{"formula": "Ta2O5", "sg": "Cmcm", "xc": "rev-vdW-DF2", "theoretical band gap Eg [eV]": 3.3, "experimental value": "Ta2O5 (phase not stated): band gap 4.0 eV (n-type)"}
{"formula": "Ti2InC", "sg": "P63/mmc", "case": "at 9 GPa", "xc": "PBEsol", "cell parameter a [Å]": 3.053, "c-axis lattice parameter [Å]": 13.73, "density [g/cc]": 6.667, "mean nearest-neighbour (NN) spacing [Å]": 2.290, "shortest bond length from Ti to its first coordination sphere [Å]": 2.079, "maximum first-shell bond length around titanium [Å]": 2.079, "experimental value": "Ti2InC (211 MAX phase, hexagonal, P63/mmc) at ambient pressure: a = 3.133, c = 14.1 Å (powder, 300 K, synchrotron XRD); Ti2InC (P63/mmc) at ambient pressure: density 6.2 g/cm³ (theoretical density from lattice parameters)"}